At the SevenNet-0 (machine-learned potential) level, PtPd₂NiSi₄ (No. 6) ((010) in-plane biaxial strain of -2%) shows an energy relative to the unstrained structure of 2.448 meV/atom and a mean in-plane stress σ_∥ (positive = tensile) of -1.335 GPa. At the SCAN level, Mg₂GeSiO₆ (No. 146) (remark: doubtful: it includes the strain energy of another functional's geometry) shows a formation energy per atom of -2.73 eV/atom. According to SevenNet-l3i5 (machine-learned potential), MoAl₂ (No. 225) has a formation energy per atom of 0.55 eV/atom. At the WC level, a sheet of ZrSnS4 (+0.5% biaxial strain in its plane) shows an energy relative to the unstrained structure of 0.383 meV/atom and an avg. in-plane σ_2D (tension > 0) of 0.412 N/m. According to PET-OMat-S (machine-learned potential), Sr₂SmIn (No. 225) has a single-crystal elastic constant C11 of 14.31 GPa, a single-crystal elastic constant C12 of 24.69 GPa and a single-crystal elastic constant C44 of 20.04 GPa. At the DFT-PBE level, PbSnSbBi (No. 160) shows a cell parameter a of 4.911 angstrom, a lattice constant c of 19.95 angstrom, a density of 7.850 g/cc and an avg. NN distance r_NN of 3.216 angstrom. At the PBE+D3(BJ) level, rhombohedral SbI₃ (No. 148) ((0001) in-plane biaxial strain of +3%) shows a static dielectric constant ε_0 of 16.9. Measurements on unstrained SbI3 (R-3) find a static permittivity of 9.1 (at 3.75e8 Hz). At the CHGNet 0.3.0+D3(BJ) (machine-learned potential) level, GaS (No. 187) ((0001) in-plane biaxial strain of -1.5%) shows an energy relative to the unstrained structure of 3.846 meV/atom and a mean in-plane stress σ_∥ (positive = tensile) of -1.844 GPa. According to DFT-r2SCAN, BaSrHfTiO6 (P4/nmm) (remark: doubtful) has a harmonic average of the effective mass of holes over crystal directions of 1.300 m_0. According to DFT-PBE, CsKBr₂ (No. 164) ((0001) in-plane biaxial strain of +1.5%) has a volume per atom of 44.6 Å^3/atom. According to DFT-PBEsol, ScBN₂ (No. 160) has a calculated min. direct gap of 2.560 eV. At the DFT (LDA) level, a sheet of TiPt2S2Se4 (-1% uniaxial strain along a shortest lattice vector) (remark: doubtful: the k-points may have missed a band edge, or a crossing of bands) shows an electron effective mass m* of 0.96 m_0. According to MACE-MPA-0 (machine-learned potential), PbSnSb₂ (No. 160) has a single-crystal elastic constant C11 of 33.64 GPa, a single-crystal elastic constant C12 of 24.33 GPa, a single-crystal elastic constant C13 of 22.84 GPa, a single-crystal elastic constant C33 of 36.44 GPa and a single-crystal elastic constant C44 of -0.27 GPa. According to DFT (LDA), InGaAsSb (No. 160) has an electronic density of states near the Fermi level (within about 0.2 eV) of 0.111 states/eV per atom. According to PET-OMat-S (machine-learned potential), Co6PdNi (Pm) (remark: without LO-TO splitting) has a top zone-centre optical mode of 283 cm-1. At the DFT-PBE level, NaH6SeO6F (R3) shows a harmonic average of the effective mass of holes over crystal directions of 5.657 m_0. According to SevenNet-0 (machine-learned potential), YInFe₂O₆ (No. 155) (remark: without LO-TO splitting) has a top zone-centre optical mode of 576 cm-1. At the SevenNet-l3i5 (machine-learned potential) level, gamma-Si₃N₄ (No. 227) shows a Voigt–Reuss–Hill shear modulus of 238.9 GPa, a Young's modulus (Voigt–Reuss–Hill average) of 583.0 GPa and an energy difference ΔE with respect to the P63/m phase of 147.6 meV/atom. As measured, it has a shear modulus of 148 GPa (γ, spinel, nanoindentation) and a Young's modulus of 583.8 GPa (cubic spinel (gamma), ceramic, Brillouin scattering). At the DFT-PBEsol level, Sc₃AlN₄ (No. 215) (+1.5% [110] uniaxial strain, lateral dimensions fixed) shows an electron effective mass m* of 0.47 m_0. According to DFT-PBE, Sr₂NCl (No. 166) has a calculated energy gap of 1.94 eV. At the DFT-PBE level, MgInSe₂I (No. 10) shows a formation energy per atom of -0.64 eV/atom. According to DFT-PBEsol, ScAl₃C₃ (No. 194) (uniaxial strain ∥ [0001]: -0.5%) has an energy relative to the unstrained structure of 0.284 meV/atom and a uniaxial stress σ (positive in tension) of -1.504 GPa. At the DFT-PBE level, In2GaPSb2 (P3m1) shows a single-crystal elastic constant C44 of 22.31 GPa, a VRH Poisson's ratio of 0.270, a Vickers hardness predicted by an empirical model of 3.660 GPa, an aggregate compressional wave velocity V_P of 3.869 km/s, a transverse sound velocity v_t of the polycrystalline aggregate of 2.171 km/s and a Debye temperature from elastic constants of 229.3 K. At the PET-MAD-S 1.6 (machine-learned potential) level, CuGaSeTe (No. 24) ((001) in-plane biaxial strain of +3%) shows a volume per atom of 25.1 Å^3/atom.